| formula | symmetry | case | functional | mean atomic volume [A^3/atom] | lab value |
|---|---|---|---|---|---|
| Ta3Ag | Cmmm | at 8 GPa | PBEsol+SOC | 16.7 | - |
| B2 NiAl | Pm-3m | - | EAM (force field) | 13.3 | volume 11.96 Å³/atom (diffraction) |